First-principles data

| Compound | System | Method | Calculated widest gap in the density of states around E_F [eV] | Calculated ε(lowest unoccupied) − ε(highest occupied) [eV] | measured |
|---|---|---|---|---|---|
| palmierite-type strontium orthovanadate | As substituting for vanadium, sublattice concentration 1/4 | DSH | 7.358 | 7.358 | undoped Sr3V2O8 (R-3m): band gap = 3.45 eV (powder, 295 K, UV-visible diffuse reflectance) |